Calculated properties

At the r2SCAN+rVV10 level, a (0001)-oriented Ni₂Te₄Br surface in R-3m (NM calculation) shows a surface energy γ of 0.27 J/m^2.
According to r²SCAN, the (001) surface of ZrTi4C5 in I4/m (remark: on (001), next to C) has an energy of dissociatively adsorbed H₂ with adjacent fragments, using the r²SCAN functional of -1.11 eV.
According to DD-r2SCANH with spin-orbit coupling, K₂GeAs₂ in Ibam has a calculated band gap Eg of 1.97 eV.
At the r2SCAN+U+rVV10 level, a (011)-oriented CaIrO3-type Fe₂O₃ surface shows an ionization potential of 6.81 eV. In the lab, Fe2O3 (hematite (alpha, corundum type), R-3c) shows an ionisation energy of 6.6 eV (film, photoelectron spectroscopy).
At the the study of doping limits (r2SCAN, against HSE06's band edges) level, Cu₂HgSnTeS₃ in Cm shows a depth of the n-type pinning level below the bottom of the conduction band of -0.19 eV, a p-type doping limit relative to the valence band maximum of 0.03 eV and a lesser of the p-type doping limit above EV and the n-type doping limit below EC of -0.19 eV.
At the r2SCANh level, KTl₃Se₂ in C2/m shows a magnetic moment per atom of 0.00 Bohr magnetons per atom.
At the GGA-PBEsol level, Sc3GaN in Pm-3m shows a magnetic moment per atom of 0.00 Bohr magnetons per atom.
According to r2SCAN+rVV10, pyrite-type MgSe₂ has a magnetic moment per atom of 0.00 Bohr magnetons per atom.
According to r2SCAN (on a learned potential's structures, which DFT didn't relax again where its forces were small, with any size correction from that potential's own relaxations), Hf₃SnO₈ in P-1 (ion: Cu, by: interstitial, directions: 1) has an Em (Cu_i, lowest-barrier path) of 1.571 eV.
According to HSE, inverse spinel MgIn₂O₄ in Imma has a calculated lowest direct bandgap of 2.97 eV and a calculated electronic band gap Eg with SOC included of 2.97 eV.
According to r²SCAN, Co3Ga2Al2 in R-3m has an average formation energy E_f for a vacancy set of 0.77 eV.
At the r²SCAN level, the (10-12) surface of Mo15S19 in P63/m shows an E_vac − EF of 5.51 eV.
At the r²SCAN level, Hf₂CoAl₃ in P6₃/mmc shows a volume per atom of 16.1 Å3/atom.
According to r²SCAN, Ca₂RhZn in P2₁/m has a mass density of 4.31 g cm⁻³, a formation energy with respect to competing phases of -3 meV per atom, a cohesive energy (E_coh) of 3.19 eV/atom and a density of states at the Fermi energy of 0.36 per eV per atom.
According to the study of a defect (r2SCAN, against HSE06's band edges, with one trapped carrier's self-interaction removed), an Al_Si center in Zn₂SiO₄ in Pbca has a formation energy of the defect with the Fermi level at mid-gap, under growth conditions that favour it of 1.60 eV.
According to r2SCAN, against HSE06's band edges, a Cuᵢ center in ordered Ga₀.₇₅Al₀.₂₅P in I-42m has an acceptor ionisation energy (EA − EV) of 2.28 eV.